BaFeO3 (Pm-3m), spins alternating (111) planes
functional: PBEsol
net magnetic moment μ: 0.00 μ_B/atom
measured: BaFeO3 (cubic perovskite, Pm-3m): saturation moment per atom = 0.7 μB (powder, in a saturating field, magnetisation)

In5P2As3 (R3m)
functional: PBEsol
D<sub>calc</sub>: 5.275 g/cm3
avg. NN distance r<sub>NN</sub>: 2.583 Å
lattice parameter along the a axis: 4.247 Å
unit-cell parameter c: 52.05 Å
⟨d<sub>NN</sub>⟩ (In site, 4-fold coordination): 2.602 Å

S<sub>3</sub>Sb<sub>2</sub>Sc<sub>2</sub>Te<sub>3</sub> (Cm)
functional: PBEsol
calculated band gap: 0.98 eV

PdPtSn<sub>8</sub> (C222), ε_[100] = +2%, uniaxial
functional: PET-OMat-S (machine-learned potential)
volume per atom: 25.1 Å^3/atom

CaCl2-type calcium dibromide, ε_[010] = +1%, uniaxial
functional: PBE
calculated band gap: 4.56 eV

zinc monoxide, biaxially strained by -1.5% in the (0001) plane
functional: B3LYP
calculated min. direct gap: 2.886 eV
measured: unstrained ZnO (wurtzite, P63mc): band gap = 3.2 eV

LaHg (Pm-3m), on the lattice of LaZn
functional: MACE-MPA-0 (machine-learned potential)
remark: without LO-TO splitting
highest-frequency Γ mode without LO–TO splitting: 101 1/cm

Na3LiS4 (P-3m1), +2.4% biaxial strain in the (0001) plane, other dimensions held
functional: HSE06@PBE
calculated min. direct gap: 2.480 eV

Mg<sub>3</sub>O<sub>8</sub>Zn<sub>5</sub> (P3m1), P3m1 site ordering, fraction of unlike pairs = 12%
functional: SevenNet-l3i5 (machine-learned potential)
volume per atom: 12.3 Å^3/atom

MnS<sub>3</sub>Sb (R-3), biaxially strained by -0.8% in the (0001) plane
functional: vdW-DF-C09
maximum local spin moment: 2.571 μ_B

WReS$_4$ (P$\bar{6}$m2, #187)
functional: LDA
remark: doubtful: it includes the strain energy of another functional's geometry
E<sub>form</sub>: -0.73 eV per atom

rock-salt vanadium(IV) carbide (Fm-3m)
functional: MACE-MPA-0 (machine-learned potential)
volume per atom: 9.0 Å^3/atom
measured: volume = 9.14 Å³/atom (diffraction)

C<sub>3</sub>GePb<sub>4</sub> (Amm2)
functional: rev-vdW-DF2
remark: without LO-TO splitting
highest-frequency Γ mode without LO–TO splitting: 456 1/cm

Al<sub>3</sub>C<sub>5</sub>Zr<sub>3</sub> (P6<sub>3</sub>/mmc), biaxially strained by +1% in the (0001) plane
functional: r2SCAN
lattice parameter along the a axis: 3.382 Å
unit-cell parameter c: 27.50 Å
D<sub>calc</sub>: 5.056 g/cm3
avg. NN distance r<sub>NN</sub>: 2.154 Å
shortest Zr–neighbor distance in the first coordination shell: 2.316 Å
longest Zr–neighbour distance in the first coordination sphere: 2.506 Å
measured: unstrained Al3C5Zr3 (P63/mmc): a = 3.347, c = 27.642 Å (powder, X-ray diffraction), density = 5.02 g/cm³ (ceramic)

dihafnium nitride (P4<sub>2</sub>/mnm), biaxially strained by +2.4% in the (001) plane
functional: PBEsol
electronic density of states near the Fermi level (within about 0.2 eV): 0.430 states/eV per atom
E<sub>strain</sub>: 22.64 meV per atom
average in-plane stress (tensile positive): 9.653 GPa

Cl<sub>2</sub>MoP<sub>2</sub>W (P-6m2), external pressure of 6 GPa
functional: r2SCAN
calculated band gap: 0.00 eV

NbAsI (P-6m2), on the lattice of NbPI
functional: PBE
electronic density of states near the Fermi level (within about 0.2 eV): 1.224 states/eV per atom

BiBr<sub>6</sub>Cs<sub>2</sub>Tl (Fm-3m), biaxially strained by -2.4% in the (001) plane
functional: PBE
direction-averaged hole mass m<sub>h</sub> (harmonic mean): 0.153 m_0
E<sub>strain</sub>: 6.495 meV per atom
average in-plane stress (tensile positive): -1.021 GPa

TiNbMoSi6 (P2), +1.5% biaxial strain in the (001) plane
functional: LAK
electronic density of states near the Fermi level (within about 0.2 eV): 0.291 states/eV per atom

Hf<sub>2</sub>NbO<sub>9</sub>Sr<sub>3</sub> (P4/mmm)
functional: MACE-MPA-0 (machine-learned potential)
compression modulus: 164 GPa

PSn<sub>2</sub> (I4<sub>1</sub>/amd)
functional: MACE-MPA-0 (machine-learned potential)
E<sub>form</sub>: 0.06 eV per atom

wurtzite InAs (P63mc), +0.5% biaxial strain in the (11-20) plane
functional: PBEsol
volume per atom: 28.4 Å^3/atom
measured: unstrained InAs (F-43m): volume = 27.79 Å³/atom (diffraction)

PtPdAuIn (Pmm2), -0.5% biaxial strain in the (001) plane
functional: PBEsol
electronic density of states near the Fermi level (within about 0.2 eV): 0.284 states/eV per atom
mean carrier speed at the Fermi energy: 8.394 10⁵ m/s

Pt2CuAl (P4/mmm), +3.6% uniaxial strain along [001], other dimensions held
functional: LDA
electronic density of states near the Fermi level (within about 0.2 eV): 0.214 states/eV per atom
E<sub>strain</sub>: 15.39 meV per atom
stress along the uniaxial loading direction (positive for tension): 9.781 GPa